| crystal | symmetry | system | method | remark | result | lab value |
|---|---|---|---|---|---|---|
| NbO4Ru | Cmmm, #65 | - | PBE | - | a-axis length 6.698 Å; lattice parameter b 6.736 Å; c-axis length 3.047 Å; crystal density 6.233 g/cc; average nearest-neighbor distance 2.014 Å | - |
| CoLaO2Te | Pmm2, #25 | - | PBE | doubtful: the average over energy may be far from the value at the Fermi level itself, and can even change the other way | density of states within about 0.2 eV of the Fermi energy 0.487 states/eV per atom | - |
| Fe8Mo3Ti | P3m1, #156 | -1.5% uniaxial strain parallel to [0001] | PET-OMat-S (machine-learned potential) | - | volume 12.2 Å³/atom | - |
| Fe3Mn3Ni4 | P4/mmm, #123 | +1.2% uniaxial strain parallel to [110] | PET-OMat-S (machine-learned potential) | - | strain-induced change in total energy 0.463 meV atom⁻¹; uniaxial stress (tension positive) 1.185 GPa | - |
| PbSn | P4/mmm | - | PW91 | - | calculated band-gap energy 0.00 eV | - |
| CuGaO2 | Pna2_1, #33 | -0.5% equibiaxial strain in (100) | PBEsol | - | volume 11.6 Å³/atom | unstrained CuGaO2 (Pna21): volume 11.90 Å³/atom (293 K, diffraction) |
| InSc4N5 | R-3m | - | PBEsol | - | formation energy -1.62 eV/atom | - |
| W2TiTaO8 | Cm | on the lattice of W2TiVO8 | PBEsol | doubtful: it relaxed to a cell whose proportions differ from the given one's by over 8% | density of states within about 0.4 eV of the Fermi energy 0.172 states/eV per atom | - |